RPBE//rev-vdW-DF2 gives a (011)-oriented surface of platinum monosilicide (PtSi) (#62) (outer planes as cut: Pt2/Pt2/Si2/Si2 at depths of 0.0/0.4/1.2/2.2 Å, axes: 5.7 × 3.6 × 6.0 Å) (remark: not checked against measurements) a work function φ of 4.8 eV. As measured, PtSi (Pnma) has a work function of 5.4 eV (300 K).

RPBE//rev-vdW-DF2 gives a (012)-oriented surface of dinickel silicide (Ni2Si) (#62) (outer planes as cut: Ni/Ni/Si/Si at depths of 0.0/0.1/0.3/0.5 Å, axes: 5.0 × 3.7 × 7.0 Å) (remark: not checked against measurements) a work function φ of 4.6 eV. Experiment gives Ni2Si (Pnma) a work function of 4.94 eV.

RPBE predicts that a pseudomorphic Pd monolayer on Mo(110) (remark: the added element's arrangement is assumed) has a work function φ of 4.3 eV.

rev-vdW-DF2 gives a (110)-oriented surface of iridium monosilicide (IrSi) (#62) (outer planes as cut: Si/Ir2/Si/Si at depths of 0.0/0.5/1.0/1.4 Å, axes: 5.6 × 3.3 × 6.3 Å) (remark: not checked against measurements) a work function φ of 5.0 eV. As measured, IrSi (Pnma) has a work function of 5.08 eV (photoemission in UHV).

PBEsol gives Al3Ge surface alloy on Al(111), confined to the top layer (remark: the added element's arrangement is assumed) a work function φ of 4.2 eV.

LDA on rescaled PBEsol geometries gives the (3 3 -2) face of tungsten silicide (WSi2) (C11b structure, unreconstructed, vicinal to (110), second lowest-energy edge termination in PBEsol at midway chemical potentials, whose least coordinated atom is Si with 5 neighbours, stoichiometric) (remark: not checked against measurements) a work function φ of 4.7 eV.

rev-vdW-DF2 gives the (103) surface of Al3Ta (I4/mmm) (outer planes as cut: Al/Al/Ta/Al at depths of 0.0/0.6/1.1/1.7 Å, axes: 3.8 × 3.8 × 8.6 Å) (remark: not checked against measurements) a work function φ of 4.5 eV. As measured, Al3Ta (phase not stated) has a work function of 3 eV (1500 K, approximate).

optB88-vdW//rev-vdW-DF2 predicts that the (110) surface of ZrAl3 (I4/mmm) (outer planes as cut: Al4/Al2Zr2/Al4/Al2Zr2 at depths of 0.0/1.4/2.8/4.3 Å, axes: 4.0 × 4.0 × 17.3 Å) (remark: not checked against measurements) has a work function φ of 4.2 eV. When ZrAl3 (phase not stated) is measured, the work function is 3.31 eV (1400 K, approximate).

PBEsol gives a (335)-oriented surface of iridium (Ir) (#225) (non-reconstructed, misoriented from the (111) plane) (remark: not checked against measurements) a work function φ of 5.4 eV. Measurements on Ir (fcc, Fm-3m) find a work function of 5.27 eV (298 K).

PBEsol gives a (335)-oriented surface of nickel disilicide (NiSi2) (fluorite structure, unreconstructed, terrace ending in a whole Si-Ni-Si layer, vicinal to (111), lowest-energy edge termination in PBEsol at midway chemical potentials, whose least coordinated atom is Si with 5 neighbours, stoichiometric) (remark: not checked against measurements) a work function φ of 4.8 eV.

LDA on rescaled PBEsol geometries predicts that a (375)-oriented surface of cobalt disilicide (CoSi2) (structure: fluorite (C1), reconstruction: none, vicinal to: (111), terrace termination: full Si-Co-Si layer, edge termination: third lowest in PBEsol energy at mid-range μ, least coordinated atom: Co (CN 4), Si deficiency relative to bulk and terraces: 1 per period) (remark: not checked against measurements) has a work function φ of 4.9 eV.

rev-vdW-DF2 predicts that the (111) surface of Rh2Si (Pnma) (outer planes as cut: Si/Si/Rh/Rh at depths of 0.0/0.2/0.3/0.5 Å, axes: 5.5 × 3.9 × 7.4 Å) (remark: not checked against measurements) has a work function φ of 4.8 eV.

optB88-vdW//rev-vdW-DF2 gives the (210) surface of HfSi (Pnma) (outer planes as cut: Si2/Hf2/Hf2/Si2 at depths of 0.0/0.2/0.7/0.8 Å, axes: 6.9 × 3.8 × 5.2 Å) (remark: not checked against measurements) a work function φ of 4.4 eV.

RPBE//rev-vdW-DF2 predicts that the (10-12) surface of VSi2 (P6222) (outer planes as cut: VSi/V/VSi/Si at depths of 0.0/0.4/0.8/1.2 Å) (remark: not checked against measurements) has a work function φ of 3.9 eV. Experiment gives VSi2 (P6222) a work function of 3.2 eV (298 K).

RPBE predicts that Cu3In surface alloy on Cu(100), confined to the top layer (remark: the added element's arrangement is assumed) has a work function φ of 4.2 eV.

RPBE on rescaled PBEsol geometries predicts that the (5 -1 1) face of nickel monoaluminide (NiAl) (#221) (unreconstructed, vicinal to Al-ended (100), second lowest-energy edge termination in PBEsol at midway chemical potentials, whose least coordinated atom is Al with 6 neighbours, stoichiometric) (remark: not checked against measurements) has a work function φ of 3.9 eV.

r2SCAN+rVV10 on rescaled PBEsol geometries gives the (4 4 -1) face of ruthenium monoaluminide (RuAl) (#221) (unreconstructed, vicinal to (110), second most stable step-edge termination (PBEsol, mid-range chemical potentials), lowest-coordinated atom 7-fold Ru, deficit of 0.5 Al atoms per period relative to bulk plus terraces) (remark: not checked against measurements; run without spin, though a magnetic state lies lower) a work function φ of 4.8 eV.

r2SCAN+rVV10//rev-vdW-DF2 predicts that the (110) Mo3Al surface (#223) (outer planes as cut: Al2/Mo2/Mo2/Mo2 at depths of 0.0/0.9/1.8/2.6 Å) (remark: not checked against measurements) has a work function φ of 4.3 eV.

rev-vdW-DF2 gives the (111) surface of IrAl (Pm-3m) (outer planes as cut: Ir/Al/Ir/Al at depths of 0.0/0.9/1.7/2.6 Å) (remark: not checked against measurements) a work function φ of 5.1 eV.

rev-vdW-DF2 predicts that bare C54-TiSi2(001) (remark: the thin slab distorts; the surface is metastable, as it has a lower form) has a work function φ of 4.0 eV.

RPBE predicts that Au(111) under 1.5% of biaxial compression has a work function φ of 5.0 eV.

RPBE//rev-vdW-DF2 gives a (101)-oriented surface of vanadium trialuminide (VAl3) (#139) (outer planes as cut: V/Al/Al/Al at depths of 0.0/0.9/1.7/2.6 Å, axes: 3.8 × 3.8 × 8.3 Å) (remark: not checked against measurements) a work function φ of 3.5 eV.

r2SCAN+rVV10//rev-vdW-DF2 gives a (10-11)-oriented surface of niobium disilicide (NbSi2) (#181) (outer planes as cut: Si/Si/Si/NbSi at depths of 0.0/0.1/0.7/1.2 Å) (remark: not checked against measurements) a work function φ of 5.1 eV. In the lab, NbSi2 (P6222) shows a work function of 4.34 eV.

r2SCAN+rVV10 on rescaled PBEsol geometries predicts that the (4 3 -1) face of moly disilicide (MoSi2) (C11b structure, unreconstructed, vicinal to (110), third lowest-energy edge termination in PBEsol at midway chemical potentials, whose least coordinated atom is Mo with 5 neighbours, with 1 fewer Si atom per period than the crystal and its terraces would have) (remark: not checked against measurements) has a work function φ of 3.9 eV.

r²SCAN gives a (111)-oriented surface of titanium monocarbide (TiC) (#225) (relaxed 1×1 slab, thickness 17.5 Å, interlayer spacing at the cut 1.25 Å, one side C-terminated and the other Ti-terminated) (remark: r2SCAN probably overstates the clean faces' magnetism) a work function φ (on the side cut with C outermost) of 5.7 eV and a work function φ (on the side cut with Ti outermost) of 3.7 eV.

r2SCAN+rVV10//rev-vdW-DF2 predicts that the (110) PdAl surface (#198) (outer planes as cut: AlPd/Pd/Pd/AlPd at depths of 0.0/0.7/1.0/1.7 Å) (remark: not checked against measurements) has a work function φ of 4.6 eV.

r2SCAN on r2SCAN+rVV10 geometries predicts that the clean Ta(110) surface has a work function φ of 4.9 eV.

optB88-vdW//rev-vdW-DF2 predicts that a (111)-oriented surface of scandium monosilicide (ScSi) (#63) (outer planes as cut: Si/Sc/Sc/Si at depths of 0.0/0.1/0.7/0.9 Å, axes: 4.0 × 9.9 × 3.7 Å) (remark: not checked against measurements) has a work function φ of 4.3 eV.

RPBE//rev-vdW-DF2 gives a (101)-oriented surface of titanium monosilicide (TiSi) (#62) (outer planes as cut: Ti/TiSi/Si/Si at depths of 0.0/1.0/1.4/2.2 Å, axes: 6.5 × 3.6 × 5.0 Å) (remark: not checked against measurements) a work function φ of 3.0 eV.

PBEsol predicts that a pseudomorphic Rh monolayer on Ru(0001) (remark: the added element's arrangement is assumed) has a work function φ of 5.2 eV.

LDA on rescaled PBEsol geometries predicts that a (201)-oriented surface of titanium mononitride (TiN) (#225) (non-reconstructed, misoriented from the (100) plane) (remark: not checked against measurements) has a work function φ of 3.3 eV. Experimentally, TiN (Fm-3m) has a work function of 4.7 eV.

RPBE//rev-vdW-DF2 predicts that a (211)-oriented surface of platinum dialuminide (PtAl2) (#225) (remark: not checked against measurements; the surface reconstructs far from this termination) has a work function φ of 4.2 eV.